Computed values

* NbZrO$_{4}$ (space group P4/mmm, no. 123), +2.4% uniaxial strain along [110]: DFT-PBE volume 11.0 Å³ per atom
* zinc-blende GaP (space group F-43m): GFN1-xTB (tight binding) bulk modulus 69 GPa [observed: bulk modulus = 87.4 GPa (zincblende, EXAFS)]
* PbGeI4 (space group C2/m): DFT-PBEsol mean electron mass 0.44 electron masses
* Hf$_{5}$TiN$_{6}$ (space group P4/mmm, no. 123): AM05 density of states within about 0.4 eV of the Fermi level 0.326 states/eV per atom
* Hg5SeTe4 (space group I4/mmm): rev-vdW-DF2 (remark: without LO-TO splitting) top optical phonon 132 cm⁻¹
* BaFCl (space group P4/nmm, no. 129), -1.5% biaxial strain in the (100) plane: PBEsol+D3 hole mass (harmonic mean over directions) 1.342 m_e, energy relative to the unstrained cell 3.382 meV/atom, mean in-plane stress, positive in tension -1.338 GPa
* Y2GaVO7 (space group Cm): DFT (LDA) (remark: doubtful) hole mass (harmonic mean over directions) 3.425 m_e
* ZrNb$_{3}$C$_{4}$ (space group R$\bar{3}$m, no. 166), -1% biaxial strain in the (0001) plane: DFT-PBEsol strain normal to the (0001) plane 0.700 %
* cinnabar-type HgSe (space group P3221), +0.75% biaxial strain in the (0001) plane: HSEsol computed band gap 1.17 eV [observed: unstrained HgSe (F-43m): band gap = 0.0 eV (zero-gap material)]
* GeHfCSn (space group P3m1, no. 156): DFT-r2SCAN volume 19.5 Å³ per atom
* ordered PtGe$_{0.25}$Si$_{0.75}$ (space group Pmc2$_{1}$, no. 26), -1% uniaxial strain along [010]: DFT-r2SCAN longest distance from Ge to its first shell of neighbours 2.941 Å, mean transverse strain 0.347 %
* Rb$_{2}$SrSnIBr$_{5}$ (space group Pmmm, no. 47): SCAN computed band gap 1.38 eV
* Cs$_{3}$LuF$_{3}$Br$_{3}$ (space group R3m, no. 160), at 1 GPa: DFT-PBE hole mass (harmonic mean over directions) 1.143 m_e
* Au$_{2}$SiP$_{2}$ (space group Cmcm, no. 63), at 1.5 GPa: DFT-PBE computed band gap 0.00 eV
* PdIrGe (space group P4/nmm, no. 129), on the lattice of PdNiGe: DFT-PBE resistivity times mean free path, ρλ (along c) 15.71 10⁻¹⁶ Ω m²
* ordered Hf$_{0.5}$Zr$_{0.5}$O$_{2}$ (space group Pc, no. 7), at 12 GPa: DFT-r2SCAN longest distance from O to its first shell of neighbours 2.200 Å, change in volume -6.933 %
* BaVS3 (space group P63/mmc): DFT-PBEsol energy of formation -1.45 eV per atom
* Ga4Br7 (space group R-3m), -0.75% biaxial strain in the (0001) plane: DFT-r2SCAN strain normal to the (0001) plane 0.220 %
* SnC$_{7}$ (space group P$\bar{4}$3m, no. 215): DFT-PBE bulk modulus 265 GPa
* rutile GeO$_{2}$, +0.75% biaxial strain in the (110) plane: revPBE computed smallest direct gap 1.097 eV [observed: unstrained GeO2 (rutile, P42/mnm): band gap = 4.68 eV (10 K, optical absorption)]
* YbNbO4 (space group Cmmm): MACE-MPA-0 (machine-learned potential) lowest optical phonon at the zone centre (negative if imaginary) -186.1 cm⁻¹
* Ti$_{3}$Nb (space group Pm$\bar{3}$m, no. 221): MS2 density of states within about 0.2 eV of the Fermi level 1.475 states/eV per atom, mean Fermi velocity 3.461 10⁵ m/s
* TaSi$_{5}$C$_{6}$ (space group P3m1, no. 156), +1% biaxial strain in the (0001) plane: r2SCAN+rVV10 computed band gap 0.00 eV
* PtFeCoNi (space group Pmm2): MACE-MPA-0 (machine-learned potential) lowest optical phonon at the zone centre (negative if imaginary) 103.0 cm⁻¹
* MgAl$_{2}$ZrO$_{6}$ (space group Pmma, no. 51), Pmma order with 67% unlike pairs: DFT-PBEsol energy of formation -3.10 eV per atom
* RuPd2Ni3Si3 (space group Amm2): WC (remark: doubtful: it includes the strain energy of another functional's geometry) energy of formation -0.60 eV per atom
* LiAgSiO$_{3}$ (space group Pmm2, no. 25): MACE-MPA-0 (machine-learned potential) volume 13.3 Å³ per atom
* BiSbSeTe$_{2}$, free-standing 2D crystal, +1.5% uniaxial strain along a shortest lattice vector: DFT-PBEsol computed smallest direct gap 0.964 eV
* ordered Si$_{0.5}$Ge$_{0.25}$Sn$_{0.25}$ (space group P3m1, no. 156), at 2 GPa: DFT-r2SCAN lowest optical phonon at the zone centre (negative if imaginary) 55.47 cm⁻¹
* RuAg$_{4}$ (space group P$\bar{1}$, no. 2): DFT-PBE (remark: not the ground state; doubtful: it includes the strain energy of another functional's geometry) energy of formation 0.44 eV per atom
* SrNiF4 (space group Cmc21): DFT-r2SCAN largest spin moment on one atom 1.740 μB
* Hf$_{3}$GeO$_{8}$ (space group P2/m, no. 10), at 3 GPa: LAK mean electron mass 0.58 electron masses